Calculated properties

## tetragonal AlHg2CuTe4 (I-4)
r²SCAN results
theoretical density: 6.68 g/cm3
energy above the convex hull of competing phases: -2 meV/atom
E_coh per atom: 2.50 eV atom⁻¹

## CaSe (F-43m)
r2SCAN+rVV10 results
computed band gap: 3.6 eV
measured: CaSe (Fm-3m): band gap 3.85 eV

## monoclinic Bi2Pd2Sr (P2_1/m)
r2SCAN+rVV10 results
formation enthalpy: -0.6 eV atom⁻¹

## monoclinic Sn4Na3S8 (C2/m)
r2SCAN+rVV10 results
bulk modulus B_0: 47 GPa

## triclinic Al4Y4O11 (P1)
HSE results
computed minimum vertical gap between the valence and conduction bands: 3.01 eV
computed E_g^SOC: 2.77 eV

## trigonal Al3Cu2 (P-3m1)
r²SCAN results
width of the spectral range with hyperbolic behavior: 0.00 eV
CIELAB chroma: 2
CIELAB L*: 80.5
colour coordinate a*: 1
CIE b*: -2
minimum plasma frequency over polarization directions: 5.80 eV

## V5GeSi2 (I4/mcm)
r²SCAN results
formation enthalpy: -0.5 eV atom⁻¹

## monoclinic Sn3SrSe4 (Pm)
r2SCAN+rVV10 results
formation enthalpy: -0.9 eV atom⁻¹

## rhombohedral CaZnC2O6 (R-3)
r²SCAN results
theoretical density: 3.50 g/cm3
energy above the convex hull of competing phases: 1 meV/atom
E_coh per atom: 5.59 eV atom⁻¹
measured: density 3.44 g/cm³ (minrecordite)

## orthorhombic PbTi3N (Cmcm)
r²SCAN results
atomic volume: 16 Å^3/atom

## cubic Fe4NbHf (F-43m)
r²SCAN results
computed band gap: 0.0 eV

## orthorhombic Pt3CoO6 (Cmmm)
Boltzmann equation in r2SCAN+U results
κ_C/(κ_P + κ_C) at T = 300 K (r2SCAN+U phonon BTE): 0.65 %
mean phonon Γ/ω at 300 K (r2SCAN+U BTE): 0.80 %

## A15 Mo3Pt (Pm-3n), (321) surface
r²SCAN results
surface energy γ: 2.9 J m⁻²

## orthorhombic Mg4Te3S (Pmm2), temperature: 300
GGA-PBEsol results
lattice thermal conductivity κ_l parallel to c at T = 300 K from Boltzmann transport calculations with the PBEsol functional: 4.89 W/m·K

## tetragonal CoTa2 (I4/mcm)
r2SCAN, from the Fermi surface results
⟨ω_p⟩: 3.60 eV

## orthorhombic distrontium silicide
AMSET without the carriers' screening of phonons (r2SCAN's bands fitted to HSE06's, with spin-orbit coupling) results
ratio of POP to total scattering rate for electrons in the pristine crystal at T = 900 K: 96 %
n-type power factor anisotropy at 900 K (AMSET, best-axis peak over worst-axis value at the same doping): 1.5
AMSET-calculated best-axis power factor (PF) at 900 K, maximized over electron concentration: 13.1 μW/(cm K²)
AMSET n-type conductivity at 900 K for n = 10¹⁹ cm⁻³: 42 S/cm
electron drift mobility μ computed using AMSET at a carrier density of 10¹⁹ cm⁻³ and 900 K: 26 cm²/Vs